{"compound": "tetragonal strontium silver germanide SrAg₂Ge₂", "space_group": "I4/mmm", "method": "rev-vdW-DF2", "heat of formation [eV atom⁻¹]": -0.33}
{"compound": "InBN2", "space_group": "P-4m2", "method": "DFT-PBE", "heat of formation [eV atom⁻¹]": 0.08}
{"compound": "cubic Zr₃Sc intermetallic", "space_group": "Pm-3m", "method": "PET-OMAD-S (machine-learned potential)", "heat of formation [eV atom⁻¹]": 0.00}
{"compound": "orthorhombic SrLa₃Bi₂ intermetallic", "space_group": "Immm", "method": "SevenNet-0 (machine-learned potential)", "heat of formation [eV atom⁻¹]": -0.69}
{"compound": "TiAl2Ru3", "space_group": "P4/mmm", "method": "DFT-r2SCAN", "heat of formation [eV atom⁻¹]": -0.79}
{"compound": "rhombohedral potassium yttrium oxide KYO₂", "space_group": "R-3m", "method": "DFT-PBEsol", "heat of formation [eV atom⁻¹]": -2.87}
{"compound": "TlO4Cl", "space_group": "F-43m", "observed": "TlO4Cl (orthorhombic, Pnma): formation enthalpy = -138 kJ/mol (298 K)", "method": "MACE-MPA-0 (machine-learned potential)", "heat of formation [eV atom⁻¹]": -0.42}
{"compound": "tetragonal rubidium selenide RbSe₂", "space_group": "I4/mmm", "method": "revPBE", "remark": "doubtful: it includes the strain energy of another functional's geometry", "heat of formation [eV atom⁻¹]": -0.44}
{"compound": "monoclinic sodium lithium rhodium oxide Na₂LiRh₃O₆", "space_group": "C2/m", "method": "DFT-PBEsol", "heat of formation [eV atom⁻¹]": -1.23}
{"compound": "cubic lithium nickel hydride LiNi₃H₄", "space_group": "Pm-3m", "method": "DFT-PBEsol", "heat of formation [eV atom⁻¹]": -0.24}
{"compound": "LiGa", "space_group": "Fd-3m", "observed": "formation enthalpy = -69 kJ/mol (by direct reaction calorimetry)", "method": "SevenNet-0 (machine-learned potential)", "heat of formation [eV atom⁻¹]": -0.32}
{"compound": "BeMoO4", "space_group": "I-4", "method": "DFT-PBEsol", "heat of formation [eV atom⁻¹]": -2.27}
{"compound": "trigonal hafnium niobium carbide HfNbC₂", "space_group": "P-3m1", "method": "DFT-PBEsol", "heat of formation [eV atom⁻¹]": -0.34}
{"compound": "hexagonal Au₂AgSn intermetallic", "space_group": "P-6m2", "method": "vdW-DF-cx", "heat of formation [eV atom⁻¹]": 0.02}
{"compound": "trigonal scandium indium aluminum nitride ScInAlN₃", "space_group": "P3m1", "method": "DFT-r2SCAN", "heat of formation [eV atom⁻¹]": -1.10}
{"compound": "MgZnSe2", "space_group": "P3m1", "method": "DFT-r2SCAN", "heat of formation [eV atom⁻¹]": -1.14}
{"compound": "tetragonal WRuRhAl intermetallic", "space_group": "P4mm", "method": "DFT-PBEsol", "heat of formation [eV atom⁻¹]": -0.47}
{"compound": "rhombohedral CdHgSeTe", "space_group": "R3m", "method": "DFT-PBEsol", "heat of formation [eV atom⁻¹]": -0.31}
{"compound": "AgCuSb2", "space_group": "P-3m1", "method": "PET-OMat-S (machine-learned potential)", "heat of formation [eV atom⁻¹]": 0.06}
{"compound": "tetragonal LaNiBN", "space_group": "P4/nmm", "method": "PET-OMat-S (machine-learned potential)", "heat of formation [eV atom⁻¹]": -0.98}
{"compound": "cubic thallium tantalum sulfide Tl₃TaS₄", "space_group": "I-43m", "method": "DFT-PBEsol", "heat of formation [eV atom⁻¹]": -0.63}
{"compound": "SnZnSe2", "space_group": "P-4m2", "method": "DFT (LDA)", "heat of formation [eV atom⁻¹]": -0.28}
{"compound": "tetragonal TiNbCAs", "space_group": "P4/mmm", "method": "DFT-PBE", "heat of formation [eV atom⁻¹]": -0.21}
{"compound": "Al4PSb3", "space_group": "R3m", "method": "DFT (LDA)", "remark": "doubtful: it includes the strain energy of another functional's geometry", "heat of formation [eV atom⁻¹]": -0.24}